Calculated properties

## WMoCo6 (space group P-6m2), +1% uniaxial strain along [11-20]
MACE-MPA-0 (machine-learned potential) results
mean atomic volume: 11.6 Å³ per atom

## monoclinic TaNb2CN2 (space group C2/m)
GGA-PBE results
mean atomic volume: 11.0 Å³ per atom

## diamond cubic Sn
SCAN results
mean atomic volume: 35.0 Å³ per atom
lab value: volume 34.19 Å³/atom (diffraction)

## orthorhombic AgLiTa2S6 (space group Cmmm), at 1.5 GPa
r²SCAN results
mean atomic volume: 19.7 Å³ per atom

## Ga5N2As3 (space group Imm2), at 6 GPa
r²SCAN results
mean atomic volume: 16.6 Å³ per atom

## orthorhombic CdGeAs2 (space group Aem2)
r²SCAN results
mean atomic volume: 25.5 Å³ per atom

## hexagonal HfCl3 (space group P6_3/mcm), at 1.5 GPa
r2SCAN+D3(BJ) results
mean atomic volume: 23.7 Å³ per atom

## cubic ZrNbF6 (space group Fm-3m), +1% biaxial strain in the (111) plane
LDA results
mean atomic volume: 16.8 Å³ per atom